[r2SCAN] CdZn3Se4 (P-43m), on the lattice of MgZn3Se4: average distance from each atom to its closest neighbor = 2.466 Å, average Cd-site bond length (4 nearest neighbors) = 2.600 Å
[HSE06] Cr2In (I4/mmm): lowest Γ-point phonon frequency excluding acoustic modes (imaginary reported as negative) = 166.2 1/cm
[vdW-DF-C09] Al5Ga (Cmmm), keeping the Al5Si lattice: DOS within ~0.2 eV of EF = 0.375 states/eV per atom
[HSE06] K2MgC2O6 (R-3m): computed lowest direct bandgap = 6.080 eV
[PBEsol] SrZnInCdGa (C2): DOS within ~0.4 eV of EF = 0.415 states/eV per atom, maximum zone-centre vibrational frequency of the computational cell = 197.7 1/cm, mixing energy relative to SrZnInGa2 and SrZnInCd2 in the Imm2 structure = 28.94 meV/atom
[PET-OMAD-S (machine-learned potential)] NaTlAg2Te2 (P-3m1): volume = 26.9 Å3/atom
[EAM (force field)] Ta4NiCo (I422), +1% axial strain in the [001] direction (remark: without LO-TO splitting): highest-frequency Γ mode without LO–TO splitting = 295 1/cm
[r2SCAN] MgCd2SeSTe (Cm): lowest Γ-point phonon frequency excluding acoustic modes (imaginary reported as negative) = 46.56 1/cm
[rev-vdW-DF2] SnHg2Cd2S5 (Imm2) (remark: doubtful: the gap is so narrow that the bands may be inverted): average electron effective mass = 0.15 mₑ
[HISS] AgScSe2 (I-42d), keeping the AgInSe2 lattice: computed lowest direct bandgap = 3.309 eV
[PBEsol] cesium nitrite (Imm2): static dielectric constant ε0 = 5.1
[HSE06] barium metaniobate (C2/m), -2.4% [001] uniaxial strain, lateral dimensions fixed: computed Eg = 5.00 eV [measured: unstrained BaNb2O6 (C2221): band gap 3.77 eV (powder, diffuse reflectance)]
[PBEsol] LuSc3N4 (P-43m): static dielectric constant ε0 = 12.7
[PBEsol] CoGa2Se4 (I-42m), (001)-plane biaxial strain: +1.5%: magnetic moment = 0.00 Bohr magnetons per atom
[r²SCAN+D3(BJ)] Cu2B2STeSe2 (C2): harmonic average of the effective mass of holes over crystal directions = 0.288 mₑ
[PBEsol] Li2BaGeSe2S2 (Fmm2): formation energy = -1.23 eV/atom
[HSE06] hexagonal gallium(III) sulfide, (11-20)-plane biaxial strain: +2%: computed Eg = 2.85 eV [measured: unstrained Ga2S3 (Cc): band gap 2.8 eV]
[MACE-MPA-0 (machine-learned potential)] Zr3Nb2WN6 (P3m1): stiffness matrix element C44 = 129.6 GPa, Poisson's ratio νH in the Hill approximation = 0.281, isotropic aggregate VP = 7.197 km/s, shear sound speed (polycrystalline) = 3.972 km/s, ΘD (elastic) = 585.5 K
[HSE06] Ga4PAs2Sb (P-4m2): computed lowest direct bandgap = 1.096 eV, harmonic average of the effective mass of holes over crystal directions = 0.143 mₑ
[PBEsol] BeZnPbTe3 (Cc): lowest Γ-point phonon frequency excluding acoustic modes (imaginary reported as negative) = 26.49 1/cm, mean high-frequency relative permittivity = 11.10, zero-frequency electronic refractive index (directional average) = 3.332
[r2SCAN] full-Heusler MnCo2Ge, pressurized to 2.5 GPa: lowest Γ-point phonon frequency excluding acoustic modes (imaginary reported as negative) = 228.0 1/cm
[LDA] ScZrTi2Bi2 (I4mm): DOS within ~0.2 eV of EF = 0.831 states/eV per atom
[PET-OMat-S (machine-learned potential)] Ta3Mo2 (R-3m): compression modulus = 218 GPa
[PBEsol] HfMoSn2S8 (C2/m): formation energy = -0.70 eV/atom
[r²SCAN+rVV10] Ca2ZnO3 (Immm): volume = 12.7 Å3/atom
[r²SCAN+D3(BJ)] GeN (Pnnm): static dielectric constant ε0 = 10.2
[PBEsol] BaAu2Ga2 (I4/mmm), +0.75% axial strain in the [001] direction: DOS within ~0.2 eV of EF = 0.571 states/eV per atom, E_strain = 0.181 meV/atom, σ_uniaxial (tensile > 0) = 0.305 GPa
[r2SCAN] MnGaSn (I4mm), keeping the MnAlSn lattice: lowest Γ-point phonon frequency excluding acoustic modes (imaginary reported as negative) = 150.7 1/cm
[PET-MAD-S 1.6 (machine-learned potential)] YRu2P2 (I4/mmm): volume = 15.5 Å3/atom
[MS-PBEl] CsKPF6 (P3m1): volume = 20.0 Å3/atom
[r2SCAN] Cu2SnSiS4 (I-42m): formation energy = -0.48 eV/atom
[MACE-MPA-0 (machine-learned potential)] ordered Ag2S0.5Se0.5 (P4mm): stiffness matrix element C44 = 2.29 GPa, Poisson's ratio νH in the Hill approximation = 0.306